Computed values

We ran HSE06 on Br2IK3 (space group #164) and found that its computed energy gap is 4.65 eV. We ran PBE on Pb2SSe (space group #166) (-0.75% biaxial strain in the (0001) plane) and found that its computed energy gap is 0.35 eV. In experiments on unstrained PbS0.5Se0.5 (alloy, Fm-3m), the band gap is 0.33 eV (300 K).